Simulation summary

rSCAN predicts that zinc-blende AlP (F-43m, cubic) (-1% biaxial strain in the (001) plane) has a volume per atom of 20.3 A^3/atom.

GGA-PBEsol gives cubic Sr3BaS4 (Pm-3m, cubic) a volume per atom of 28.1 A^3/atom.

Measurements on Mo (Im-3m) find a volume of 15.59 Å³/atom (diffraction). GGA-PBE predicts that Mo has a volume per atom of 15.9 A^3/atom.

Measurements on Pd (Fm-3m) find a volume of 14.75 Å³/atom (diffraction). GGA-PBEsol gives Pd (Fm-3m) a volume per atom of 14.5 A^3/atom.

In experiments on unstrained ZnSe (F-43m), the volume is 22.76 Å³/atom (diffraction). PBE+D3 predicts that ZnSe (-2.4% biaxial strain in the (001) plane) has a volume per atom of 22.2 A^3/atom.

MACE-MPA-0 (machine-learned potential) gives trigonal ZrLi2N2 (P-3m1, trigonal) (-1.6% biaxial strain in the (0001) plane) a volume per atom of 10.1 A^3/atom.

GGA-PBEsol predicts that orthorhombic B3NP2 (Imm2, orthorhombic) has a volume per atom of 9.5 A^3/atom.

Experiment gives BPO4 (I-4) at ambient pressure a volume of 10.38 Å³/atom (diffraction). r²SCAN predicts that cristobalite-like BPO4 (at 16 GPa) has a volume per atom of 8.7 A^3/atom.

SCAN gives rock-salt MgSe a volume per atom of 20.3 A^3/atom.

As measured, HfH2 (I4/mmm) has a volume of 8.77 Å³/atom (diffraction). LDA gives ε-HfH2 (I4/mmm) a volume per atom of 8.3 A^3/atom.

GGA-PBEsol predicts that trigonal SnGaBaH (P3m1, trigonal) has a volume per atom of 23.3 A^3/atom.

Experimentally, unstrained PdCu (Pm-3m) has a volume of 13.34 Å³/atom (diffraction). SevenNet-0 (machine-learned potential) predicts that B2 PdCu (Pm-3m) (+1.2% biaxial strain in the (001) plane) has a volume per atom of 13.7 A^3/atom.

As measured, ScAu (Pm-3m) has a volume of 19.14 Å³/atom (diffraction). GGA-PBEsol gives ScAu (R-3m) a volume per atom of 18.9 A^3/atom.

AM05 gives Ta2NbN3 (R32) a volume per atom of 10.6 A^3/atom.

When unstrained Zn2CaSb2 (P-3m1) is measured, the volume is 25.50 Å³/atom (diffraction). SevenNet-l3i5 (machine-learned potential) predicts that trigonal Zn2CaSb2 (P-3m1, trigonal) (+1% biaxial strain in the (0001) plane) has a volume per atom of 26.5 A^3/atom.

Experimentally, unstrained NaNbS2 (P63/mmc) has a volume of 17.81 Å³/atom (diffraction). GGA-PBEsol gives NaNbS2 (P63/mmc) (-1.5% uniaxial strain along [0001]) a volume per atom of 17.3 A^3/atom.

In the lab, unstrained Al (Fm-3m) shows a volume of 16.60 Å³/atom (diffraction). r²SCAN predicts that Al (+0.5% uniaxial strain along [110]) has a volume per atom of 16.0 A^3/atom.

r²SCAN predicts that Ta3VC4 (Cmmm) has a volume per atom of 10.6 A^3/atom.

Experiment gives BN (F-43m) at ambient pressure a volume of 5.91 Å³/atom (diffraction). PET-MAD-S 1.6 (machine-learned potential) predicts that c-BN (at 8 GPa) has a volume per atom of 5.7 A^3/atom.

PBE+D3(BJ) gives tetragonal AlBAs2 (P-4m2, tetragonal) (+1% uniaxial strain along [100]) a volume per atom of 18.1 A^3/atom.

Measurements on CdAg (Pm-3m) find a volume of 18.46 Å³/atom (diffraction). r²SCAN predicts that β′-CdAg has a volume per atom of 18.7 A^3/atom.

Experimentally, HgS (F-43m) has a volume of 25.05 Å³/atom (diffraction). Stillinger-Weber (force field) gives HgS (P63mc) a volume per atom of 25.1 A^3/atom.

GGA-PBE predicts that TaVW2 (P4/mmm) has a volume per atom of 16.0 A^3/atom.

PET-OMAD-S (machine-learned potential) gives AlZr2N MAX phase a volume per atom of 16.1 A^3/atom.

As measured, PbF2 (Fm-3m) has a volume of 17.46 Å³/atom (diffraction). GGA-PBEsol predicts that fluorite-type PbF2 has a volume per atom of 17.1 A^3/atom.

Experimentally, ScCuS2 (P3m1) has a volume of 18.40 Å³/atom (diffraction). revPBE gives ScCuS2 (P3m1) a volume per atom of 18.9 A^3/atom.

MACE-MPA-0 (machine-learned potential) gives rhombohedral GeC (R-3m, rhombohedral) (-1.2% biaxial strain in the (0001) plane) a volume per atom of 12.6 A^3/atom.

EAM (force field) predicts that CuAl5 (P4/mmm) has a volume per atom of 15.9 A^3/atom.

GGA-PBEsol predicts that MgZnO2 (P3m1) (-2% biaxial strain in the (0001) plane) has a volume per atom of 11.6 A^3/atom.

Experimentally, WB (I41/amd) has a volume of 10.27 Å³/atom (diffraction). GGA-PBEsol gives α-WB (I41/amd) a volume per atom of 10.3 A^3/atom.

Experiment gives PdS (P42/m) a volume of 17.08 Å³/atom (diffraction). GGA-PBE gives hexagonal PdS (P63/mmc, hexagonal) a volume per atom of 16.5 A^3/atom.

GGA-PBEsol predicts that TiTaMo2 (P4mm) has a volume per atom of 16.0 A^3/atom.